{"formula": "rhombohedral In3Te4", "sg": "R-3m", "case": "+0.75% uniaxial strain parallel to [1-100]", "xc": "rev-vdW-DF2", "density of states within about 0.2 eV of the Fermi level [states/eV per atom]": 0.225}
{"formula": "cubic GaAu2Mn", "sg": "Fm-3m", "xc": "r2SCAN+SOC", "density of states within about 0.2 eV of the Fermi level [states/eV per atom]": 0.364, "largest spin moment on one atom [μB]": 4.141, "largest orbital moment on one atom, in size [μB]": 0.013}
{"formula": "HfZrTi2N4", "sg": "Pmm2", "xc": "hybrid DFT (HSE06)", "density of states within about 0.2 eV of the Fermi level [states/eV per atom]": 0.204}
{"formula": "tetragonal La2Y2O", "sg": "P4/mmm", "xc": "hybrid DFT (HSE06)", "density of states within about 0.2 eV of the Fermi level [states/eV per atom]": 1.030}
{"formula": "orthorhombic Te2Se", "sg": "Cmcm", "xc": "rev-vdW-DF2", "density of states within about 0.2 eV of the Fermi level [states/eV per atom]": 0.640}
{"formula": "LaAgSi", "sg": "I41md", "xc": "optB86b-vdW", "density of states within about 0.2 eV of the Fermi level [states/eV per atom]": 0.803}
{"formula": "rhombohedral MoTiS4", "sg": "R3m", "case": "using the ZrMoS4 cell parameters", "xc": "optB88-vdW", "density of states within about 0.2 eV of the Fermi level [states/eV per atom]": 0.453}
{"formula": "cubic Mg2PdIr", "sg": "Fm-3m", "xc": "DFT (r2SCAN)", "density of states within about 0.2 eV of the Fermi level [states/eV per atom]": 0.328, "mean Fermi velocity [10⁵ m/s]": 8.060, "Drude plasma energy (mean over directions) [eV]": 6.559, "resistivity times mean free path, ρλ (mean over directions) [10⁻¹⁶ Ω m²]": 10.39}
{"formula": "Ta4W", "sg": "R-3m", "case": "-1.5% uniaxial strain along [11-20]", "xc": "hybrid DFT (HSE06)", "density of states within about 0.2 eV of the Fermi level [states/eV per atom]": 0.843, "energy relative to the unstrained cell [meV/atom]": 2.864, "uniaxial stress, positive in tension [GPa]": -3.295}
{"formula": "orthorhombic CoZr3", "sg": "Cmcm", "case": "strained +2.25% in shear between [010] and [001]", "xc": "hybrid DFT (HSE06)", "density of states within about 0.2 eV of the Fermi level [states/eV per atom]": 0.879, "energy relative to the unstrained cell [meV/atom]": 1.761, "shear stress [GPa]": 1.232}
{"formula": "AlB2-type YB2", "xc": "DFT (r2SCAN)", "density of states within about 0.2 eV of the Fermi level [states/eV per atom]": 0.286, "mean Fermi velocity [10⁵ m/s]": 6.503}
{"formula": "cubic AlCuPtTa", "sg": "F-43m", "xc": "DFT (r2SCAN)", "density of states within about 0.2 eV of the Fermi level [states/eV per atom]": 0.450, "mean Fermi velocity [10⁵ m/s]": 4.803, "shear modulus (Hill average) [GPa]": 37.57, "Young's modulus (Hill average) [GPa]": 106.2, "elastic constant C11 [GPa]": 222.6, "elastic constant C12 [GPa]": 194.8}
{"formula": "tetragonal PtRh2Ir", "sg": "I-4m2", "xc": "hybrid DFT (HSE06)", "density of states within about 0.2 eV of the Fermi level [states/eV per atom]": 0.959, "mean Fermi velocity [10⁵ m/s]": 5.222}
{"formula": "tetragonal NiFe2Mn2", "sg": "I4mm", "case": "-0.5% uniaxial strain parallel to [001]", "xc": "hybrid DFT (HSE06)", "density of states within about 0.2 eV of the Fermi level [states/eV per atom]": 0.407, "spin polarisation near the Fermi level [%]": -39.75, "largest spin moment on one atom [μB]": 4.249, "uniaxial stress, positive in tension [GPa]": -0.294}
{"formula": "tetragonal LaMg2Sr", "sg": "P4/mmm", "xc": "DFT (PBEsol)", "density of states within about 0.2 eV of the Fermi level [states/eV per atom]": 0.939, "shear modulus (Hill average) [GPa]": 17.86, "Young's modulus (Hill average) [GPa]": 44.03, "elastic constant C11 [GPa]": 38.95, "elastic constant C12 [GPa]": 25.82, "elastic constant C13 [GPa]": 18.49}
{"formula": "W3Ag", "sg": "Immm", "xc": "DFT (r2SCAN)", "density of states within about 0.2 eV of the Fermi level [states/eV per atom]": 0.621, "mean Fermi velocity [10⁵ m/s]": 4.272, "Drude plasma energy (mean over directions) [eV]": 4.721, "resistivity times mean free path, ρλ (mean over directions) [10⁻¹⁶ Ω m²]": 10.95}
{"formula": "hexagonal Al4MgSr", "sg": "P6/mmm", "case": "+2% uniaxial strain parallel to [11-20]", "xc": "vdW-DF-cx", "density of states within about 0.2 eV of the Fermi level [states/eV per atom]": 0.494}
{"formula": "CaZnGe", "sg": "F-43m", "xc": "hybrid DFT (HSE06)", "density of states within about 0.2 eV of the Fermi level [states/eV per atom]": 0.059, "shear modulus (Hill average) [GPa]": 26.83, "Young's modulus (Hill average) [GPa]": 68.65, "elastic constant C11 [GPa]": 97.68, "elastic constant C12 [GPa]": 28.89, "elastic constant C44 [GPa]": 22.71}
{"formula": "hexagonal Rh3BaB2", "sg": "P6/mmm", "case": "-2% (0001) biaxial strain", "xc": "optB88-vdW", "density of states within about 0.2 eV of the Fermi level [states/eV per atom]": 0.459, "energy relative to the unstrained cell [meV/atom]": 13.19, "mean in-plane stress, positive in tension [GPa]": -6.609}
{"formula": "tetragonal Zn2Ni4La", "sg": "I4/mmm", "xc": "AM05", "density of states within about 0.2 eV of the Fermi level [states/eV per atom]": 0.741}
{"formula": "hexagonal AlRuNb", "sg": "P-6m2", "xc": "WC", "density of states within about 0.2 eV of the Fermi level [states/eV per atom]": 0.895, "mean Fermi velocity [10⁵ m/s]": 3.825}
{"formula": "tetragonal TiZr2Al", "sg": "P4/mmm", "case": "using the MgZr2Ti cell parameters", "xc": "WC", "density of states within about 0.2 eV of the Fermi level [states/eV per atom]": 1.213, "mean Fermi velocity [10⁵ m/s]": 2.606}
{"formula": "orthorhombic Pt5V", "sg": "Cmmm", "xc": "DFT (r2SCAN)", "density of states within about 0.2 eV of the Fermi level [states/eV per atom]": 1.053, "spin polarisation near the Fermi level [%]": 28.38, "largest spin moment on one atom [μB]": 1.478}
{"formula": "orthorhombic SnFe5", "sg": "Cmmm", "xc": "TM", "density of states within about 0.2 eV of the Fermi level [states/eV per atom]": 0.732, "spin polarisation near the Fermi level [%]": -39.14, "largest spin moment on one atom [μB]": 2.604}
{"formula": "tetragonal PdTa", "sg": "P4/nmm", "xc": "DFT (r2SCAN)", "density of states within about 0.2 eV of the Fermi level [states/eV per atom]": 0.502, "mean Fermi velocity [10⁵ m/s]": 4.784, "Drude plasma energy (mean over directions) [eV]": 4.940, "Drude plasma energy (in the basal plane) [eV]": 5.447, "Drude plasma energy (along c) [eV]": 3.724, "resistivity times mean free path, ρλ (mean over directions) [10⁻¹⁶ Ω m²]": 12.11}
{"formula": "orthorhombic Cu3Mo", "sg": "Pmm2", "xc": "HISS", "density of states within about 0.2 eV of the Fermi level [states/eV per atom]": 0.419, "mean Fermi velocity [10⁵ m/s]": 4.141}
{"formula": "cubic SnCoFeCr", "sg": "F-43m", "xc": "DFT (r2SCAN)", "remark": "doubtful: the cells may be in different spin or electronic states, so their differences needn't come from the stated change", "density of states within about 0.2 eV of the Fermi level [states/eV per atom]": 0.845, "mean Fermi velocity [10⁵ m/s]": 3.212, "largest spin moment on one atom [μB]": 3.390}
{"formula": "monoclinic SnAg4Pd", "sg": "C2/m", "xc": "DFT (r2SCAN)", "density of states within about 0.2 eV of the Fermi level [states/eV per atom]": 0.298}
{"formula": "cubic InCo2Ti", "sg": "Fm-3m", "xc": "WC", "density of states within about 0.2 eV of the Fermi level [states/eV per atom]": 0.431, "mean Fermi velocity [10⁵ m/s]": 3.635, "spin polarisation near the Fermi level [%]": 69.81, "largest spin moment on one atom [μB]": 0.713}
{"formula": "KTlGe", "sg": "P-6m2", "xc": "PBEsol+D3(BJ)", "density of states within about 0.2 eV of the Fermi level [states/eV per atom]": 0.171, "mean Fermi velocity [10⁵ m/s]": 3.534}
{"formula": "orthorhombic RuNbTa2N4", "sg": "Pmm2", "xc": "hybrid DFT (HSE06)", "density of states within about 0.2 eV of the Fermi level [states/eV per atom]": 0.224}
{"formula": "rocksalt ZrN", "sg": "Fm-3m", "xc": "DFT (PBEsol)", "density of states within about 0.2 eV of the Fermi level [states/eV per atom]": 0.327, "mean Fermi velocity [10⁵ m/s]": 10.32, "Drude plasma energy (mean over directions) [eV]": 8.906, "resistivity times mean free path, ρλ (mean over directions) [10⁻¹⁶ Ω m²]": 6.609, "measured": "ZrN (Fm-3m): plasma energy 7.35 eV (film, 295 K, Drude-Lorentz fit to published optical spectra)"}